First-principles data

At the r²SCAN level, Sr(OH)Cl·H2O (#8) shows a theoretical smallest direct gap of 5.45 eV.
At the r²SCAN level, Cr3VS6 (#44) shows a maximum on-site magnetic moment of 2.80 μB, a magnetization of 0.68 T and a ferromagnetic stabilization energy relative to the lowest competing magnetic order of 13 meV per magnetic atom. When V0.25Cr0.75S1.5 (alloy, R-3) is measured, the saturation moment per atom is 0.092 μB (5 K, SQUID).
At the r2SCAN+rVV10 level, Sr2PI (#166) shows a magnetic moment per atom of 0.0 μB per atom.
According to r²SCAN, FeVO4 (#63) has a maximum on-site magnetic moment of 3.87 μB, a magnetization of 0.00 T and a ferromagnetic stabilization energy relative to the lowest competing magnetic order of -46 meV per magnetic atom. In the lab, FeVO4 (P-1) shows an ordered moment of 4.51 μB (for Fe, the largest of three sites, along the ellipse's major axis, at 2 K, by neutron diffraction).
At the BEEF-vdW against the same mixture level, Y4MgSe3S4 (Cm) (compare: mixture) shows a formation energy from competing phases (BEEF-vdW) of 31 meV/atom.
According to the Hubbard-I limit (on PBEsol, with multiplets scaled to measurement), beta-YbBO3 has an energy to transfer an electron from the filled bands into the 4f shell of 4.0 eV and a rare-earth valence (Hubbard-I) of 3.
At the GGA-PBE level, HfBe2 (P6/mmm) shows a mass density of 8.29 g/cm3, a decomposition energy (negative if stable) of 12 meV/atom, a cohesive energy E_c of 4.79 eV/atom and a N(E_F) of 0.54 per eV per atom. In the lab, it shows a density of 8.322 g/cm³ (X-ray density).
At the r²SCAN level, RbLiFe2O4 (P-62c) shows an atomic volume of 16 Å³/atom.
According to r²SCAN, Nb3In (P4/mmm) has a mass density of 8.67 g/cm3, a cohesive energy E_c of 5.51 eV/atom and a N(E_F) of 0.542 per eV per atom.
At the r2SCAN+rVV10 level, AuAlO2 (#166) shows an atomic volume of 11 Å³/atom.
According to r2SCAN+U, CoTeO4 (#14) has a formation energy from the elements of -1.3 eV/atom.
At the r2SCAN, quasi-harmonic to first order level, Ca3N2 (#167) shows a mean linear thermal expansion coefficient at 300 K from r2SCAN of 9.6 ppm/°C, an average linear thermal expansion coefficient from 300 to 1000 K calculated with r2SCAN of 10.9 ppm/°C and a Grüneisen γ (300 K, r²SCAN) of 1.10.